First-principles data

With r2SCAN-L, we obtain for WFe2Ni in P4/mmm a cell volume per atom of 12 Å³/atom.
Calculations on CsNbS2 in P-6m2 with MS2 yield a cell volume per atom of 22 Å³/atom.
Calculations on Ca3In2As4 in C2/m with SOGGA yield a cell volume per atom of 24 Å³/atom.
Calculations on Co8InGaAl6 in Fmmm with MACE-MPA-0 (machine-learned potential) yield a cell volume per atom of 12 Å³/atom.
Calculations on BaCO3 in R32 with vdW-DF-cx yield a cell volume per atom of 17 Å³/atom. In experiments on BaCO3 (Pnma), the volume is 15.23 Å³/atom (298 K, diffraction).
With hybrid DFT (HSE06), we obtain for Co9AgSn2 in P-3m1 (remark: doubtful) a cell volume per atom of 14 Å³/atom.
With DFT (r2SCAN), we obtain for Ta7V in Pmmm (under biaxial strain of -1.6% in the (100) plane) a cell volume per atom of 17 Å³/atom.
With DFT-PBEsol, we obtain for In5CN4 in I4/m (under biaxial strain of +2.25% in the (110) plane) a cell volume per atom of 13 Å³/atom.
Calculations on Ta4TiFe in C2/m with DFT-PBEsol yield a cell volume per atom of 16 Å³/atom.
Calculations on ScAgZn4 in P6_3mc with DFT (r2SCAN) yield a cell volume per atom of 16 Å³/atom.
With DFT (r2SCAN), we obtain for TaNbMo8 in P4/m (+1% biaxial strain in the (100) plane) a cell volume per atom of 16 Å³/atom.
With PET-OMAD-S (machine-learned potential), we obtain for Bi2Si3O9 in P6_3/m a cell volume per atom of 14 Å³/atom.
Calculations on Sr2Se3 in P-1 with PET-OMAD-S (machine-learned potential) yield a cell volume per atom of 29 Å³/atom.
With HISS, we obtain for TaPd2Cu in I4/mmm a cell volume per atom of 14 Å³/atom.
Calculations on Ag4SbBi in F-43m with WC yield a cell volume per atom of 21 Å³/atom.
Calculations on Pb2ZrTiN4 in P4mm with DFT-PBEsol yield a cell volume per atom of 15 Å³/atom.